Computed values

intermetallic Zr₂ZnAl (Pmmm, orthorhombic) | PBEsol | volume 18.3 Å³/atom
MgCd₃SeTe₃ (P3m1, trigonal), (0001)-plane biaxial strain: -2.4% | PBEsol | volume 31.6 Å³/atom
PbMgS2 (P3m1), at 4 GPa | r2SCAN | volume 25.9 Å³/atom
Sr₂Ca₄SeTe₅ (C2/m, monoclinic), +2% uniaxial deformation along [010] | HSE06 | volume 33.4 Å³/atom
YCo (Cmcm) | r2SCAN | volume 20.0 Å³/atom
TiW2CrN4 (P3m1), P3m1 order with 9% unlike pairs | PBEsol | volume 9.4 Å³/atom
intermetallic FeCo₉Ni₂ (P3m1, trigonal) | r2SCAN | volume 10.7 Å³/atom
NiAg8In5 (Amm2), -0.5% biaxial strain in the (001) plane | PBEsol | volume 17.9 Å³/atom
C₄H₁₀N₂O₄ (P2₁2₁2₁, orthorhombic), under 8 GPa pressure | PET-MAD-S 1.6+D3(BJ) (machine-learned potential) | volume 6.4 Å³/atom; vs measured: C4H10N2O4 (P212121) at ambient pressure: volume 8.11 Å³/atom (diffraction)
C₆H₁₄O₅ (C2, monoclinic), under 3 GPa pressure | LDA | volume 6.3 Å³/atom
CdHgZn₂S₃Se (Cm, monoclinic) | HSE06 | volume 23.5 Å³/atom
Co6Cu2FeNi (Amm2) | r2SCAN | volume 11.0 Å³/atom
SeO₂ (P2₁2₁2₁, orthorhombic), under 2 GPa pressure | HSE06+D3 | volume 13.8 Å³/atom; vs measured: SeO2 (P42/mbc) at ambient pressure: volume 14.65 Å³/atom (173 K, diffraction)
intermetallic MnFe₃Co₂Pd₄ (Pmm2, orthorhombic) | PET-OMat-S (machine-learned potential) | volume 12.6 Å³/atom
intermetallic Ir₂Ga₅ (C2/c, monoclinic) | PBEsol | volume 16.0 Å³/atom
TaPb2 (Fddd), +3% uniaxial strain along [010] | PET-OMat-S (machine-learned potential) | volume 25.0 Å³/atom
LuCu₂GeP (I4mm, tetragonal) | PBEsol | volume 15.1 Å³/atom
VMo3 (Fm-3m), at 7.5 GPa | r2SCAN | volume 14.6 Å³/atom
intermetallic Co₂Al₃Ni₃ (Pm, monoclinic) | PET-OMat-S (machine-learned potential) | volume 11.8 Å³/atom
SnSi₂O₆ (C222, orthorhombic), (001)-plane biaxial strain: +2.4% | PBEsol | volume 16.5 Å³/atom
bcc Ag, under 2.5 GPa pressure | EAM (force field) | volume 16.8 Å³/atom; vs measured: Ag (Fm-3m) at ambient pressure: volume 17.06 Å³/atom (diffraction)
intermetallic Mg₃Cu₂In₂ (R3̄m, rhombohedral) | r2SCAN+rVV10 | volume 18.8 Å³/atom
W₂VSnS₈ (tungsten vanadium tin sulfide) (Imm2, orthorhombic), (010)-plane biaxial strain: -0.75% | rVV10 | volume 19.4 Å³/atom
Rn (Fm3̄m, cubic), initial structure: fcc | r2SCAN+rVV10 | volume 62.6 Å³/atom
WO₂Br₂ (P4/mmm, tetragonal) | r2SCAN | volume 25.1 Å³/atom
PbZn4Te5 (R-3m), at 2 GPa | PBEsol | volume 23.7 Å³/atom
Ga3PAs2 (C2/m), C2/m order with 50% unlike pairs | BEEF-vdW | volume 19.1 Å³/atom
CdZn7O8 (P3m1), +2% biaxial strain in the (11-20) plane | HSE06 | volume 12.8 Å³/atom
intermetallic NbCu₂ (Immm, orthorhombic) | PBEsol | volume 13.5 Å³/atom
Sr₃BiO₆ (strontium bismuth oxide) (R3̄, rhombohedral), +0.5% uniaxial deformation along [0001] | PBEsol | volume 16.4 Å³/atom
Na3Cu3P2S8 (P1) | PBEsol | volume 19.8 Å³/atom
TlVBr₆ (thallium vanadium bromide) (F4̄3m, cubic) | PET-OMat-S (machine-learned potential) | volume 35.3 Å³/atom